Computed values

formula & space group & functional & formation energy per atom [eV/atom] & observed \\
\hline
LaMg₂N₂ & P-3m1 & DFT-r2SCAN & -0.93 & - \\
LiNiPdSb & P4/nmm & DFT-r2SCAN & -0.44 & - \\
Sr₂IrAl & R3m & r²SCAN+rVV10 & -0.45 & - \\
NaMnAs & P4/nmm & DFT-r2SCAN & -0.69 & - \\
Pt₃Zn₂Ga & P4/mmm & optB86b-vdW & -0.55 & - \\
corundum-type Ti2O3 & R-3c & r²SCANh & -3.21 & formation enthalpy = -1521 kJ/mol, or -3.153 eV/atom (298 K, Kubaschewski thermochemical tables) \\
Ta3SeS8 & P21/m & vdW-DF-cx & -0.88 & - \\
Zn₈Se₇S & F-43m & DFT-HSE06 & -0.88 & - \\